First-principles data

Compound & Space group & Method & RPA atomic volume [Å^3/atom] & experimental value \\
\hline
ordered K$_{0.8}$Na$_{0.2}$Cl & R$\bar{3}$m, no. 166 & the RPA on the volume (on PBEsol's orbitals) & 28.94 & - \\
famatinite (Cu$_3$SbS$_4$) & - & the RPA on the volume (on r2SCAN's orbitals) & 19.26 & volume 19.55 Å³/atom (diffraction) \\
Cu$_2$SnSeS$_2$ & Cmc2$_1$, no. 36 & the RPA on the volume (on r2SCAN's orbitals) & 20.93 & - \\
MgInF5 & C2/c & the RPA on the volume (on r2SCAN's orbitals) & 14.23 & - \\
kotoite-type magnesium orthoborate & - & the RPA on the volume (on r2SCAN's orbitals) & 9.27 & volume 9.29 Å³/atom (diffraction) \\
sodium germanate (Na$_2$GeO$_3$) & Cmc2$_1$, no. 36 & the RPA on the volume (on PBEsol's orbitals) & 13.88 & volume 13.78 Å³/atom (diffraction) \\
Mg$_2$Ga$_2$Se$_5$ & P$\bar{3}$m1, no. 164 & the RPA on the volume (on r2SCAN's orbitals) & 23.27 & - \\
Ba$_2$ZnSi$_2$O$_7$ & C2/c, no. 15 & the RPA on the volume (on r2SCAN's orbitals) & 14.93 & volume 14.81 Å³/atom (293 K, diffraction) \\
La2MgNiO6 & R-3 & the RPA on the volume (on r2SCAN's orbitals) & 11.44 & - \\
LiCuO & I4/mmm, no. 139 & the RPA on the volume (on r2SCAN's orbitals) & 11.47 & volume 11.50 Å³/atom (diffraction) \\
ordered Cs$_{0.5}$Li$_{0.5}$Cl & C2/c, no. 15 & the RPA on the volume (on r2SCAN's orbitals) & 29.01 & - \\
Li$_3$Pd$_2$H$_4$ & C2/m, no. 12 & the RPA on the volume (on r2SCAN's orbitals) & 9.11 & - \\
TlYSe$_2$ & R$\bar{3}$m, no. 166 & the RPA on the volume (on r2SCAN's orbitals) & 28.57 & - \\
Na$_5$IO$_6$ & C2/m, no. 12 & the RPA on the volume (on PBEsol's orbitals) & 12.33 & - \\
AgIn2Te3I & Cm & the RPA on the volume (on r2SCAN's orbitals) & 36.15 & - \\
spinel sodium tungstate & - & the RPA on the volume (on PBEsol's orbitals) & 13.43 & volume 13.59 Å³/atom (298 K, diffraction) \\
ilmenite potassium metaantimonate & - & the RPA on the volume (on r2SCAN's orbitals) & 15.23 & volume 15.11 Å³/atom (diffraction) \\
HfTaC$_2$ & R$\bar{3}$m, no. 166 & the RPA on the volume (on r2SCAN's orbitals) & 11.60 & - \\
Mg6TiO8 & Fm-3m & the RPA on the volume (on r2SCAN's orbitals) & 10.01 & - \\
LiBaSb & P6$_3$/mmc, no. 194 & the RPA on the volume (on r2SCAN's orbitals) & 31.13 & volume 31.22 Å³/atom (293 K, diffraction) \\
Na3LaO3 & Pm-3m & the RPA on the volume (on PBEsol's orbitals) & 16.60 & - \\
dittmarite-type KMgPO$_4$·H$_2$O & - & the RPA on the volume (on r2SCAN's orbitals) & 10.89 & volume 10.95 Å³/atom (224 K, diffraction) \\
PtTe$_5$ & P2/m, no. 10 & the RPA on the volume (on r2SCAN's orbitals) & 29.34 & - \\
LiAsTeO6 & R3 & the RPA on the volume (on r2SCAN's orbitals) & 9.80 & - \\
Li$_2$Ca$_2$P$_6$O$_{18}$·8H$_2$O & P$\bar{1}$, no. 2 & the RPA on the volume (on r2SCAN's orbitals) & 10.14 & - \\
Be2SiO4 & R-3 & the RPA on the volume (on r2SCAN's orbitals) & 8.81 & volume 8.75 Å³/atom (298 K, diffraction) \\
HfMoSi & Pnma & the RPA on the volume (on r2SCAN's orbitals) & 16.36 & - \\
Li$_3$LaS$_3$ & R$\bar{3}$, no. 148 & the RPA on the volume (on r2SCAN's orbitals) & 20.85 & - \\
rhombohedral antimony telluride & R$\bar{3}$m, no. 166 & the RPA on the volume (on r2SCAN's orbitals) & 32.28 & volume 31.24 Å³/atom (diffraction) \\
NaGeSbO$_5$ & C2/c, no. 15 & the RPA on the volume (on PBEsol's orbitals) & 12.27 & volume 12.40 Å³/atom (diffraction) \\
KNbS$_2$ & P6$_3$/mmc, no. 194 & the RPA on the volume (on r2SCAN's orbitals) & 19.88 & volume 19.65 Å³/atom (diffraction) \\
LiNb$_2$O$_5$ & P1, no. 1 & the RPA on the volume (on r2SCAN's orbitals) & 11.51 & - \\